Calculated properties

SnRbSb (Imm2) | HSE06 hybrid DFT | calculated band gap: 0.94 eV
ordered Mg0.25Zn0.75Te (P-43m) | DD-r2SCANH with spin-orbit coupling | calculated band gap: 2.43 eV [expt.: Mg0.25Zn0.75Te (alloy, F-43m): band gap 2.4 eV (UV-vis-NIR transmittance)]
InO3H3 (Cc) | HSE06 hybrid DFT | calculated band gap: 4.69 eV [expt.: InO3H3 (Im-3): band gap 5.15 eV]
AlUB4 (Cmmm) | r2SCAN meta-GGA | calculated band gap: 0.00 eV
ReScBa2O6 (Fm-3m) | r2SCAN meta-GGA | calculated band gap: 0.00 eV
Ir5Zr3B2 (P4/mbm) | DFT (PBE) | calculated band gap: 0.00 eV
AlSiCN (P3m1) | HSE06 hybrid DFT | calculated band gap: 4.42 eV
SnPrLi (F-43m) | HSE06 hybrid DFT (remark: 4f levels left out) | calculated band gap: 0.00 eV
BiTl3Cl6 (P4_2/m) | HSE06 hybrid DFT | calculated band gap: 3.52 eV
Sr2TaO3(BO3) (Cmcm) | HSE06 hybrid DFT | calculated band gap: 5.47 eV
MnNiSe2 (P-3m1) | HSE06 hybrid DFT | calculated band gap: 1.30 eV
TiSc2CaS6 (C2/m) | r2SCAN+D3 | calculated band gap: 1.06 eV
PtAgRb2Br6 (P-1) | HSEsol | calculated band gap: 0.47 eV
PbLiF3 (Pnma) | HSE06 hybrid DFT | calculated band gap: 5.41 eV
TaNSe (R-3m) | HSE06 hybrid DFT | calculated band gap: 0.59 eV
FeK2GeTe4 (I-42m) | r2SCAN meta-GGA | calculated band gap: 0.28 eV
PaCsF6 (P-31c) | HSE06 hybrid DFT | calculated band gap: 6.85 eV
HgCd2I6 (F222) | DFT (PBE) | calculated band gap: 2.53 eV
TaLuO4 (P2_1) | HSE06 hybrid DFT | calculated band gap: 5.24 eV
Zr2OSe3 (P2_1/m) | HSE06 hybrid DFT | calculated band gap: 1.88 eV
CsCl-type CoZr, NSP calculation | r2SCAN meta-GGA | calculated band gap: 0.00 eV
Cu2Cs3Br5 (P2_1/m) | HSE06 hybrid DFT | calculated band gap: 3.64 eV
Mg2BaP2 (Pnma) | DD-r2SCANH with spin-orbit coupling | calculated band gap: 2.18 eV
MgCsSbF6 (F-43m) | HSE06 hybrid DFT | calculated band gap: 5.74 eV